Calculated properties

crystal	symmetry	theory	low-frequency dielectric constant	measured
Gd2CuTiO6	P21/m	r2SCAN+U, with HSE06's ε∞	31	-
Cs5Ta2Nb3O10F10	Cm	r2SCAN	25	-
perovskite holmium chromite	-	PBEsol+U	16	-
Zn2AlO2N	Cmc21	r2SCANh	8	-
V2Mo2O11	P1	r2SCAN+U	36	-
HgTi2O5	P-1	r2SCANh	20	-
Na4YSb3Se8	R-3m	r2SCAN	105	-
B2P2O7F2	R-3	r2SCAN	4	-
InTaNF3	Cmc21	HSE06	18	-
anatase (titanium dioxide)	-	r2SCANh	43	static permittivity 31 (anatase)
Ca4CrV3O12	P-1	r2SCAN+U, with HSE06's ε∞	62	-
NaScTi2O6	P21/m	PBE0	16	-
TiWO5	P-1	r2SCANh	35	-
KLuMo2O8 (potassium lutetium double molybdate)	Pbcn	r2SCAN	10	-
PaO2Br	Cmcm	r2SCAN	14	-
Be2Si2AsP3	C2	r2SCANh	10	-
Pb4Zr3TiO12 (PZT 75/25)	Cm	HSE06	48	PbZr0.75Ti0.25O3 (alloy): static permittivity 380 (ceramic, doped with 1 mol% Nb2O5)
chalcopyrite InAlAs2	-	r2SCANh	12	-
La2(N3)NF2	C2/m	r2SCANh	12	-
NaAlTe2	I4/mcm	r2SCAN+rVV10	14	-
FeVO4	Cmcm	r2SCAN+U, with HSE06's ε∞	14	-
KTlRe2O8	Pmn21	r2SCAN	9	-
CuAlAs4	Pc	HSE06	11	-
zinc-blende gallium arsenide	-	HSE06+D3	12	static permittivity 13.1 (300 K)
ReOsGaAl2Si	C2	HSEsol	40	-
GeSi7O16	P3121	HSE06	4	-
GdB3O6	C2/c	r2SCAN, with HSE06's ε∞	9	-
HgZnSi2As3P	Pc	r2SCANh	14	-
NaSbSe2	R-3m	r2SCAN	120	-
RbNbO3 (rubidium niobate)	Cc	r2SCAN	51	RbNbO3 (Amm2): static permittivity 76 (powder, 200 K, dielectric measurement)
Y3SbTe6	C2/m	r2SCAN+rVV10	26	-
NdPaO4	R-3m	r2SCANh	20	-